DFT results

1. AgAl3Cu (space group I4mm, No. 107): DFT-HSE06 computed bandgap 0.00 eV
2. TiZrAg (space group I4mm): DFT-PBEsol electronic DOS in a window of about ±0.2 eV centered on the Fermi energy 0.747 states/eV per atom, Fermi-surface average of vF 3.204 10⁵ m/s, isotropic shear modulus μ (Hill approximation) 45.48 GPa, VRH Young's modulus 120.9 GPa, C11 179.1 GPa, C12 62.23 GPa
3. FeO2Se4VY2 (space group C2/m, No. 12): HISS (remark: doubtful: the cell isn't fully relaxed) magnetic moment per atom 0.30 μB per atom
4. F8Li6Sr (space group R-3, No. 148): DFT-r2SCAN computed lowest direct band-gap energy E_dir 8.422 eV
5. Cl6CsI (space group R-3m, No. 166): DFT (LDA) (remark: without LO-TO splitting) highest phonon wavenumber at q = 0 (without LO–TO splitting) 284 cm-1
6. Pb2SiGe2C (space group P3m1): PET-MAD-S 1.6 (machine-learned potential) isotropic shear modulus μ (Hill approximation) 29.74 GPa, VRH Young's modulus 77.17 GPa, C11 102.3 GPa, C12 39.56 GPa, C13 42.34 GPa, C33 120.5 GPa
7. Ag2BaGaGe (space group I-4m2, No. 119): DFT-PBEsol K0 59 GPa
8. CaSe6Sr (space group P-4, No. 81): DFT (LDA) conduction-band effective mass 0.35 m0
9. Al2As3In3P2 (space group R3m, No. 160), biaxially strained by +1% in the (0001) plane: DFT-PBEsol minimum optical phonon frequency ω_min at the Γ point (imaginary modes negative) 35.22 cm-1
10. AlCdTi6Zn4 (space group C2/m, No. 12): DFT (LDA) (remark: doubtful: it includes the strain energy of another functional's geometry) ΔHf -0.22 eV/atom
11. GaN2SiV4 (space group P-6m2, No. 187): DFT-HSE06 computed bandgap 0.00 eV
12. Mg2ZnSi (space group Amm2): DFT-r2SCAN electron-phonon coupling constant λ 0.323, electronic mean free path ℓ at room temperature 16.03 nm
13. Ba3Mg3SbAs2H3 (space group R3): PBEsol+D3(BJ) (remark: doubtful: it relaxed to a cell whose proportions differ from the given one's by over 8%) ΔHf -0.85 eV/atom
14. SSe3Sn2 (space group P-1, No. 2): r²SCAN+rVV10 (remark: doubtful) hole effective mass mh* harmonically averaged over directions 1.137 m0
15. wurtzite cadmium oxide, relaxed from Cmc2_1: DFT-r2SCAN ΔHf -1.18 eV/atom [experimental value: CdO (fcc, Fm-3m): formation enthalpy -258.2 kJ/mol (298 K)]
16. krypton dichloride (space group P42/mnm, No. 136): GW (G0W0@r²SCAN) computed bandgap 7.44 eV
17. GaI6In (space group C2, No. 5): optB88-vdW minimum optical phonon frequency ω_min at the Γ point (imaginary modes negative) -39.76 cm-1
18. AgPt2Sc (space group I4/mmm, No. 139), fixed ScPt2Zn cell: DFT-PBEsol basal-plane ρλ 16.10 10⁻¹⁶ Ω m², c-axis resistivity–mean free path product 12.29 10⁻¹⁶ Ω m²
19. wurtzite magnesium selenide, biaxially strained by +0.75% in the (11-20) plane: DFT-PBEsol total energy per atom referenced to zero strain 0.579 meV/atom, average in-plane normal stress (+ tensile, − compressive) 0.478 GPa
20. Ba2HfS2Te2 (space group I4/mmm, No. 139): SevenNet-l3i5 (machine-learned potential) minimum optical phonon frequency ω_min at the Γ point (imaginary modes negative) 44.33 cm-1
21. AsBa (space group C2/m, No. 12), fixed BaP cell: DFT-PBEsol ⟨dNN⟩ 2.769 Å, average distance from the As site to its first coordination shell 2.446 Å
22. As2CsKMg2 (space group P4mm, No. 99): DFT-PBEsol (remark: doubtful) average high-frequency dielectric constant 7.191, long-wavelength refractive index n∞ averaged over polarisation directions 2.682
23. Bi2NaRbS4 (space group C2, No. 5): PET-OMAD-S (machine-learned potential) minimum optical phonon frequency ω_min at the Γ point (imaginary modes negative) 46.66 cm-1
24. Al3AsIn3P5 (space group Cm, No. 8): PET-OMat-S (machine-learned potential) ΔHf -0.40 eV/atom
25. AsBaRb (space group F-43m, No. 216), fixed RbBaP cell: DFT (LDA) computed lowest direct band-gap energy E_dir 1.016 eV
26. Cd3MgTe4 (space group Pmm2, No. 25), +1.2% [001]/[010] shear strain: PET-OMat-S (machine-learned potential) total energy per atom referenced to zero strain 0.273 meV/atom, shearing stress 0.208 GPa
27. chalcopyrite copper gallium sulfide (space group I-42d, No. 122): PET-MAD-S 1.6 (machine-learned potential) atomic volume 18.6 Å3/atom [experimental value: volume 18.72 Å³/atom (diffraction)]
28. TeAsBr (space group P63mc): AFQMC crystal binding energy relative to isolated atoms 2.504 eV/atom
29. Mo2NiRu (space group P4/mmm, No. 123): PET-OMAD-S (machine-learned potential) C44 149.9 GPa, ν_VRH 0.297, polycrystalline longitudinal elastic wave velocity vl 6.183 km/s, aggregate shear-wave velocity VS 3.320 km/s, Debye temperature derived from elastic moduli 463.0 K
30. AuSnSr (space group P4/nmm, No. 129): DFT-r2SCAN D_calc 7.839 g/cm^3, ⟨dNN⟩ 3.001 Å, unit-cell parameter a 4.839 Å, c 7.295 Å, average of the 4 shortest interatomic distances from the Au site 2.854 Å
31. CuLi4Si (space group P4/mmm, No. 123): r²SCAN+SOC electronic DOS in a window of about ±0.2 eV centered on the Fermi energy 0.295 states/eV per atom
32. Ag4Cl5Na (space group I4/mmm, No. 139), uniaxially strained by -0.75% along [001]: DFT-PBEsol computed bandgap 1.00 eV